First-principles data

intermetallic Cu₆GaSn (P-6m2, hexagonal), zinc incorporated on the gallium sublattice, 1 in 6 | r²SCAN+rVV10 | electronic DOS in a window of about ±0.4 eV centered on the Fermi energy: 0.270 states/eV per atom
HfPdPtSi₂Zr(010) slab (Pmc2₁, orthorhombic), 7.5 Å film | MACE-MPA-0 (machine-learned potential) | γ_surf: 1.9 J m⁻²
cobalt tantalum oxide CoTa₂O₆ (C2/m, monoclinic) | PBEsol (remark: doubtful: the gap is so narrow that the bands may be crossed or inverted) | computed band-gap energy: 0.0 eV; vs experimental value: CoTa2O6 (trirutile, P42/mnm): band gap 3.22 eV (powder, UV-Vis diffuse reflectance)
zincblende MgTe(110) slab, 11.5 Å film | PBE | ionization potential (IP): 5.8 eV
WAsBr (Pm) | LDA | computed band-gap energy: 0.0 eV
perovskite-type BLaRh₃ | PW91 (remark: doubtful) | electronic DOS in a window of about ±0.4 eV centered on the Fermi energy: 0.560 states/eV per atom
N₃SiYZn (Cc, monoclinic) | r²SCAN+rVV10 | computed band-gap energy: 2.5 eV
B19 IrMo (Pmma, orthorhombic) | PET-MAD-S 1.6 (machine-learned potential) | mean atomic volume: 15 Å³ per atom; vs experimental value: volume 14.64 Å³/atom (diffraction)
molybdenum arsenide MoAs (I4₁md, tetragonal), (110) facet, 7.1 Å film | PBEsol | γ_surf: 1.8 J m⁻²
NbVO5 (Cm), Hf substituting for Nb, 1 in 4 | LDA | net magnetic moment of the simulation cell (spin only): 1.002 Bohr magnetons | maximum local spin moment: 0.391 Bohr magnetons
Al5InN6 (P31m), (10-10) surface, 14.4 Å film | HSE06@PBE | ionization potential (IP): 6.9 eV
sodium indium telluride NaInTe₂ (I4/mcm, tetragonal) | PBEsol | mean atomic volume: 30 Å³ per atom; vs experimental value: volume 31.53 Å³/atom (diffraction)
titanium iridium silicide TiIrSi₂ (Pmn2₁, orthorhombic), (100) facet, 5.9 Å film | PBE | work function Φ: 4.6 eV
intermetallic FeCoNi(100) slab (I4mm, tetragonal), 3.7 Å film | LDA | net magnetic moment μ: 1.8 μB per atom
ZnSe, (110) film, about 10 Å thick, with S for the outermost Se | revTPSS | EA: 3.7 eV
ordered In₀.₈Ga₀.₂P (Cm, monoclinic), neutral indium vacancy (site 4 of 4), 30-atom cell | RPBE | maximum local spin moment: 0.106 Bohr magnetons
NaLiCO3 (C2/m) | MACE-MPA-0 (machine-learned potential) | mean atomic volume: 12 Å³ per atom; vs experimental value: NaLiCO3 (P1): volume 10.78 Å³/atom (295 K, diffraction)
chromium titanium sulfide Cr₂TiS₄ (C2/m, monoclinic), (001) facet, 10.6 Å film | PBEsol | electronic DOS in a window of about ±0.2 eV centered on the Fermi energy: 0.703 states/eV per atom | spin polarization around the Fermi energy: 26.59 % | maximum local spin moment: 1.330 Bohr magnetons
Ru2TaNbO8 (Immm) | MACE-MPA-0 (machine-learned potential) | mean atomic volume: 12 Å³ per atom
zinc-blende GaP (F-43m), (110) surface, 11.7 Å film | PBE | EA: 4.1 eV; vs experimental value: electron affinity 3.74 eV ((110) face, photoemission ionisation energy less the band gap)
rocksalt FRb(001) slab, 11.2 Å film | PBEsol | EA: 0.7 eV
Bh-ordered CoPt | MACE-MPA-0 (machine-learned potential) | frequency of the lowest Γ-point optical mode (negative values denote imaginary frequencies): 133.8 1/cm
Cl₂CsI (R-3m, rhombohedral), tellurium incorporated on the iodine sublattice, 1 in 8 | RPBE | computed widest DOS gap near the Fermi level EF: 1.386 eV | computed HOMO-LUMO gap: 0.000 eV
PbZnPF (P4/nmm), (100) surface, 5.9 Å film | HSE06@PBE | computed band-gap energy: 1.4 eV
MnP-type AsCo(010) slab, 5.2 Å film | r²SCAN+rVV10 (remark: doubtful) | net magnetic moment μ: 0.3 μB per atom
antifluorite Rb₂Se(110) slab (Fm-3m, cubic), 11.5 Å film | PBE0@PBE | computed band-gap energy: 3.1 eV
alpha-quartz O₂Si(0001) slab (P3₂21, trigonal), 9.2 Å film | PBEsol+D3(BJ) | EA: 4.8 eV; vs experimental value: O2Si (amorphous): electron affinity 0.9 eV (300 K, approximate)
HfS₂Se₂Sn (Cm, monoclinic), atomically thin sheet, 1 layer | SevenNet-0 (machine-learned potential) (remark: doubtful: it includes the strain energy of another functional's geometry) | E_form: -0.9 eV per atom
scandium bismuth aluminum oxide Sc₂BiAlO₆ (R3, rhombohedral) | PBE | a-axis lattice constant: 5.394 Å | c-axis lattice parameter: 14.57 Å
AsGaInSb(11-20) slab (P3m1, trigonal), 4.4 Å film | SevenNet-l3i5 (machine-learned potential) | γ_surf: 0.4 J m⁻²
AsGa₃P₂ (I-4m2, tetragonal), neutral gallium vacancy (next to 4 P), 30-atom cell | PBEsol (remark: doubtful) | net magnetic moment of the simulation cell (spin only): 1.066 Bohr magnetons
intermetallic BaFeNiAl₉ (P-6m2, hexagonal), neutral nickel self-interstitial, 24-atom cell | PBE | electronic DOS in a window of about ±0.4 eV centered on the Fermi energy: 0.306 states/eV per atom